- LaNi4Si2 (I4/mcm): r2SCAN meta-GGA atomic volume 14 A^3/atom
- Ca2IrPd3As4 (P-4m2): r2SCAN meta-GGA atomic volume 19 A^3/atom
- Ba2PdAg (P4/mmm): r2SCAN meta-GGA atomic volume 31 A^3/atom
- Cu8As2P (Immm): r2SCAN meta-GGA atomic volume 13 A^3/atom
- CaPaTaS6 (P-31c): r2SCAN+rVV10 atomic volume 25 A^3/atom
- Y2Pt3Al (P6_3/mmc): r2SCAN meta-GGA atomic volume 18 A^3/atom
- Ag4BiSb (F-43m): r2SCAN meta-GGA atomic volume 21 A^3/atom
- C18H16Cl4N2O2 (P-1): r2SCAN+rVV10 atomic volume 10 A^3/atom [experimental value: volume = 11.04 Å³/atom (273 K, diffraction)]
- GeS2F12 (Pnnm): r2SCAN+rVV10 atomic volume 14 A^3/atom
- Sr3Ir2O9 (R-3c): r2SCAN meta-GGA atomic volume 13 A^3/atom
- CaScBO4 (P2_1/m): r2SCAN meta-GGA atomic volume 10 A^3/atom [experimental value: CaScBO4 (Pnma): volume = 11.65 Å³/atom (296 K, diffraction)]
- TlH3F4 (R-3c): r2SCAN meta-GGA atomic volume 13 A^3/atom
- Y4ZnAl3 (P4/mmm): r2SCAN meta-GGA atomic volume 23 A^3/atom
- YMoB3 (P21/m): r2SCAN meta-GGA atomic volume 12 A^3/atom
- BiIn2GaI6 (R3): r2SCAN+rVV10 atomic volume 43 A^3/atom
- SrBiAs (Cmcm): r2SCAN+rVV10 atomic volume 30 A^3/atom
- C8H9NO (P-1): r2SCAN+rVV10 atomic volume 9 A^3/atom [experimental value: volume = 9.31 Å³/atom (153 K, diffraction)]
- MgNiIrZn (F-43m): r2SCAN meta-GGA atomic volume 13 A^3/atom
- SrCu5In2 (Immm): r2SCAN meta-GGA atomic volume 18 A^3/atom
- CaNi2Al2 (P4/nmm): r2SCAN meta-GGA atomic volume 17 A^3/atom
- Cs2TcH9 (P-62m): r2SCAN meta-GGA atomic volume 16 A^3/atom
- Ba3Mn2V4O14F2 (C2/m): r2SCAN+U atomic volume 15 A^3/atom
- La8RuAg2 (C2/m): r2SCAN meta-GGA atomic volume 32 A^3/atom
- Hf2NiAg3 (P4mm): r2SCAN meta-GGA atomic volume 17 A^3/atom
- V3Cr3Ge2 (R32): r2SCAN meta-GGA atomic volume 13 A^3/atom
- BaAu2Sb2 (P2_1/m): r2SCAN+rVV10 atomic volume 26 A^3/atom
- HfNiZn11 (C2/m): r2SCAN meta-GGA atomic volume 14 A^3/atom
- Ba2BiPuO6 (C2/m): r2SCAN meta-GGA atomic volume 17 A^3/atom
- YScIn2 (Pmmm): r2SCAN meta-GGA atomic volume 24 A^3/atom
- KNaIrF6 (P312): r2SCAN meta-GGA atomic volume 17 A^3/atom
- GeSb2Te4 (Pbam): r2SCAN+rVV10 atomic volume 33 A^3/atom
- Sr2Pt3CuGa4 (P-4m2): r2SCAN meta-GGA atomic volume 20 A^3/atom